Simulation summary

Within GGA-PBE, cubic LaFeO3 in Pm-3m is found to have an a of 3.872 Å, a density of 6.942 g/cm^3 and a ⟨dNN⟩ of 2.097 Å. Measurements on LaFeO3 (orthorhombic perovskite, Pbnm, Pnma) find a density of 6.705 g/cm³ (powder, XRD Rietveld refinement).
ordered Mg₀.₅Zn₀.₅O in R3m was studied in GGA-PBEsol, where its hole conductivity effective mass (directional harmonic mean) equals 0.780 m_e.
Within PET-OMat-S (machine-learned potential), BaS₂ in Cmcm is found to have a mean atomic volume of 33.7 Å³ per atom. When BaS2 (C2/c) is measured, the volume is 29.04 Å³/atom (diffraction).
ordered Hf₀.₅Zr₀.₅S₂ in Pmmn was studied in DFT-LDA, where its formation enthalpy equals -1.52 eV/atom.
ordered GeS₁.₇₅Se₀.₂₅ in P3m1 (+1% equibiaxial strain in (0001)) was studied in PBE+D3, where its mean atomic volume equals 20.6 Å³ per atom.
Within MEAM (force field), rock salt AlN (shear strain of +1.2% between the [001] and [110] directions) is found to have a strain energy of 1.042 meV per atom and a shear stress of 3.253 GPa.
ordered AlAs₀.₂₅Sb₀.₇₅ in Cm (-1.5% equibiaxial strain in (010)) was studied in GGA-PBEsol, where its longest center-to-vertex distance in the Al coordination polyhedron equals 2.669 Å and its εzz (z normal to the (010) plane) equals 1.053 %.
Within Stillinger-Weber (force field), Cd₂Hg₂S₃Se in Cm is found to have a frequency of the lowest Γ-point optical mode (negative values denote imaginary frequencies) of 62.49 cm^-1.
Within HSE06@PBE, ordered Cd₀.₅Zn₀.₅Te in R3m is found to have a theoretical min. direct gap of 1.705 eV.
Within HSE06@PBE, 1T-SnSSe (-1.6% equibiaxial strain in (0001)) is found to have a theoretical min. direct gap of 2.107 eV.
Within DFT-LDA, In₄N₃F₃ in C2 (remark: doubtful: it includes the strain energy of another functional's geometry) is found to have a formation enthalpy of -1.10 eV/atom.
Pb2CGe in R3m was studied in GGA-PBE (remark: doubtful: it includes the strain energy of another functional's geometry), where its formation enthalpy equals 1.01 eV/atom.
ordered W₀.₅Mo₀.₅O₃ in Pmm2 (+1.5% equibiaxial strain in (010)) was studied in GGA-PBE (remark: doubtful: the gap is so narrow that the bands may be inverted), where its hole conductivity effective mass (directional harmonic mean) equals 1.728 m_e.
TiSiO4 in C2 (+2% biaxial strain in the (010) plane) was studied in GGA-PBEsol, where its strain energy equals 1.730 meV per atom and its direction-averaged in-plane stress σip (positive for tension) equals 1.120 GPa.
Within GGA-PBE, Cu₂MnGaSe₄ in I4̄ (-0.8% equibiaxial strain in (001)) is found to have a theoretical Eg of 0.00 eV.
A free-standing 2D crystal of ordered MoS₀.₅Se₁.₅ (uniaxially strained by +1.6% along a shortest lattice vector) was studied in GFN1-xTB (tight binding), where its strain energy equals 1.857 meV per atom and its uniaxial membrane stress (negative in compression) equals 1.129 N/m.